Simulation summary

Task: estimate the optB88-vdW result for fcc titanium (+1.5% biaxial strain in the (110) plane).
Answer: electronic density of states near the Fermi level (within about 0.2 eV) 1.739 states/eV per atom, average electron speed at the Fermi level 3.415 10⁵ m/s and ⟨σ_∥⟩ (tension positive) 2.527 GPa

Q: What does MS2 give for IrPb (space group Pm-3m)?
A: The electronic density of states near the Fermi level (within about 0.2 eV) is 1.312 states/eV per atom and the average electron speed at the Fermi level is 3.637 10⁵ m/s.

Task: estimate the rSCAN result for LaAuCdCu (space group F-43m).
Answer: calculated band gap E_g 0.00 eV

Task: estimate the rev-vdW-DF2 result for trigonal Hg1 Sb2 Sn1 Te5 (space group P3m1).
Answer: formation energy per atom -0.14 eV/atom

Q: What does DFT-PBE give for rhombohedral Hf2 N4 Nb1 Ti1 (space group R3m) (+1% biaxial strain in the (0001) plane)?
A: The electronic density of states near the Fermi level (within about 0.2 eV) is 0.391 states/eV per atom.

Q: What does DFT-PBE give for orthorhombic Ga2 Mo1 Ni1 V1 (space group Cmce)?
A: The formation energy per atom is -0.02 eV/atom.

Task: estimate the DFT-r2SCAN result for orthorhombic Co1 Ir1 Nb1 Ni1 (space group Pmmm).
Answer: calculated band gap E_g 0.00 eV

Task: estimate the DFT-PBEsol result for Pt2MnGa (space group Fm-3m) (remark: without LO-TO splitting).
Answer: highest optical phonon frequency at Γ 218 1/cm

Q: What does PBE+D3(BJ) give for orthorhombic Al1 Ga2 In2 Sb5 (space group Imm2) (+1.5% biaxial strain in the (001) plane) (remark: doubtful)?
A: The E_strained − E_unstrained is 2.949 meV/atom.

Q: What does DFT-PBEsol give for orthorhombic Co1 H1 Se2 (space group Cmcm) (on the lattice of HFeSe2)?
A: The mean nearest-neighbour distance is 2.049 angstrom and the Co-site bond length averaged over the 6 nearest neighbours is 2.355 angstrom.

Task: estimate the DFT (LDA) result for layered perovskite dipotassium nickel tetrafluoride.
Answer: magnetic moment per atom 0.28 μB/atom

Q: What does DFT-PBE give for B2 NbRu (remark: without LO-TO splitting)?
A: The highest optical phonon frequency at Γ is 117 1/cm.

In the lab, La2MoO6 (I-42m) shows a band gap of 3.65 eV (powder, absorption edge from reflection spectrum).
Q: What does DFT-r2SCAN give for La2MoO6 (space group P-31m)?
A: The calculated lowest direct bandgap is 2.024 eV.

Q: What does DFT (LDA) give for rhombohedral Ga1 O3 Sc1 (space group R32)?
A: The CBM effective mass is 0.45 m₀.

Task: estimate the DFT (LDA) result for trigonal titanium disulphide (TiS₂) (space group P3̄m1) (+2.4% uniaxial strain along [1-100], other dimensions held).
Answer: average electron speed at the Fermi level 3.584 10⁵ m/s, E_strained − E_unstrained 4.966 meV/atom and tension-positive uniaxial stress 3.783 GPa

In the lab, La2O3 (Ia-3) shows a volume of 18.62 Å³/atom (diffraction).
Task: estimate the PET-OMAD-S (machine-learned potential) result for hexagonal lanthanum sesquioxide (space group P3̄m1) (remark: doubtful: it relaxed to a cell whose proportions differ from the given one's by over 8%).
Answer: mean atomic volume 15.8 Å³ per atom

Q: What does DFT-PBEsol give for cubic Ir1 Mo1 Si1 (space group F4̄3m) (remark: without LO-TO splitting)?
A: The highest optical phonon frequency at Γ is 298 1/cm.

Q: What does DFT-PBEsol give for hexagonal Al3 C4 Ta2 (space group P6₃/mmc) (+2% biaxial strain in the (11-20) plane)?
A: The mean atomic volume is 11.4 Å³ per atom.

Q: What does DFT-PBE give for trigonal Co2 Ni1 Si6 (space group P3̄m1)?
A: The electronic density of states near the Fermi level (within about 0.2 eV) is 0.233 states/eV per atom.

Q: What does HSE06@PBE give for rhombohedral S3 Sb1 Y1 (space group R3c) (at 0.5 GPa)?
A: The calculated lowest direct bandgap is 1.712 eV.

Task: estimate the DFT (LDA) result for hexagonal Cl2 I1 K3 (space group P6̄m2) (remark: doubtful: it includes the strain energy of another functional's geometry).
Answer: formation energy per atom -1.97 eV/atom

Q: What does SCAN give for tetragonal Ag2 B1 (space group P4₂/mnm)?
A: The electronic density of states near the Fermi level (within about 0.2 eV) is 0.346 states/eV per atom.

Task: estimate the DFT-PBE result for tetragonal In1 Lu2 N4 Sc1 (space group I4̄m2) (-2.25% biaxial strain in the (110) plane).
Answer: calculated lowest direct bandgap 0.436 eV

Task: estimate the DFT-PBEsol result for MnN (space group Fm-3m) (remark: doubtful).
Answer: electron spin polarization in an energy window around E_F -9.31 % and energy relative to zinc blende 93.28 meV/atom